Calculated properties

orthorhombic Li2NiAs2 (space group Cmcm, #63)
functional: DFT (LDA)
density of electronic states g(E) within roughly 0.2 eV on either side of the Fermi level: 0.211 states/eV per atom

cubic double perovskite strontium nickel molybdate, biaxially strained by +1% in the (001) plane
functional: DFT-PBEsol
average volume per atom: 12 Å3/atom
observed: unstrained Sr2NiMoO6 (I4/m): volume 12.16 Å³/atom (diffraction)